Compound	Space group	Case	Theory	Remark	Result	experimental value
RuSn2	I4/mcm, no. 140	(100) plane strained biaxially by +0.8%	PET-OMat-S (machine-learned potential)	-	lowest optical phonon frequency at Γ (imaginary shown as negative) 80.25 cm^-1	-
Zn3CdSSe2Te	Pm, no. 6	-	HSE06 hybrid DFT	-	calculated band gap 1.47 eV	-
VW3N4	Amm2, no. 38	lattice fixed to that of TaW3N4	r2SCAN meta-GGA	-	resistivity ρ at 300 K 33.0 μΩ cm	-
Nb2CrRu	Fm-3m, no. 225	-	r2SCAN meta-GGA	without LO-TO splitting	highest optical phonon frequency at Γ 254 cm^-1	-
TiCoRhCu	F-43m, no. 216	-	DFT (PBEsol)	-	calculated band gap 0.00 eV	-
Na2LaInTe4	P2/m, no. 10	-	MACE-MPA-0 (machine-learned potential)	-	ΔHf -0.96 eV/atom	-
Ga2Al3P3As2	Imm2	-	r2SCAN meta-GGA	without LO-TO splitting	highest optical phonon frequency at Γ 432 cm^-1	-
Cu2InGaTe4	I-42m	+1% biaxial strain in the (001) plane	N12	doubtful: the gap is so narrow that the bands may be crossed or inverted	calculated band gap 0.02 eV	Cu2InGaTe4 (alloy, I-42d): band gap = 1.27 eV (film, optical absorption)
Ba3PtO4	I4/mmm, no. 139	-	DFT (PBEsol)	-	electron band mass 0.47 m_0	-
LiSnBr3	P21/m, no. 11	-	r2SCAN meta-GGA	-	mean atomic volume 32.2 Å³/atom	-
BaYZn4	C2/m, no. 12	-	DFT-LDA	-	D(E) averaged from about 0.4 eV below to about 0.4 eV above EF 0.738 states/eV per atom	-
HgSnSe	Cmme, no. 67	under 4.5 GPa	r2SCAN meta-GGA	-	lattice parameter a 5.780 angstrom; unit-cell edge length b 5.912 angstrom; length of lattice vector c 8.638 angstrom; crystal density 8.962 g/cm³; mean nearest-neighbour distance 2.801 angstrom; shortest Hg–neighbor distance in the first coordination shell 2.890 angstrom	-
Ag2MgZnAs2	P-4m2, no. 115	-	r2SCAN meta-GGA	-	D(E) averaged from about 0.2 eV below to about 0.2 eV above EF 0.064 states/eV per atom	-
MnAlGe	I4mm, no. 107	-	HISS	-	mean atomic volume 12.4 Å³/atom	MnAlGe (P4/nmm): volume = 15.15 Å³/atom (diffraction)
CaMg2H6	P4/mmm, no. 123	(110) plane strained biaxially by +0.8%	DFT-LDA	-	calculated band gap 1.94 eV	-
Sr2AgMg	Amm2, no. 38	lattice fixed to that of Sr2AgZn	DFT (PBEsol)	-	electron-phonon coupling parameter 0.214; electron mean free path λ (300 K) 10.97 nm	-
SrMgGa3	I-4m2	-	HSE12	-	lowest optical phonon frequency at Γ (imaginary shown as negative) 92.23 cm^-1	-
InGa5As6	P31m, no. 157	+1.5% strain applied along the [11-20] axis	MACE-MPA-0 (machine-learned potential)	-	elastic strain energy 1.298 meV atom⁻¹; uniaxial tensile stress (negative in compression) 1.129 GPa	-
Ti2TaAu	Ama2, no. 40	-	PET-OMAD-S (machine-learned potential)	-	lowest optical phonon frequency at Γ (imaginary shown as negative) 92.13 cm^-1	-
vacancy-ordered double perovskite Cs2GeCl6	-	-	DFT-LDA	-	calculated direct band gap 1.834 eV	-
Cs3AuI2	I4/mmm	-	DFT (PBEsol)	-	elastic Debye temperature θD 88.58 K	-
Mg2CdP2	P3m1, no. 156	lattice fixed to that of Mg2ZnP2	MN15	-	calculated band gap 3.03 eV	-
CaZnCu	P4/nmm, no. 129	-	DFT (PBEsol)	-	lowest optical phonon frequency at Γ (imaginary shown as negative) 84.50 cm^-1; ρph(300 K) in the ab plane 10.24 μΩ cm; phonon resistivity ρph parallel to c at T = 300 K 30.71 μΩ cm; electron-phonon coupling parameter 0.348; electron mean free path λ (300 K) 9.401 nm	-
AuGaSe2	I-42d, no. 122	lattice fixed to that of AgGaSe2	r2SCAN meta-GGA	-	mean nearest-neighbour distance 2.491 angstrom; avg. NN distance at the Au site (4 neighbors) 2.625 angstrom	-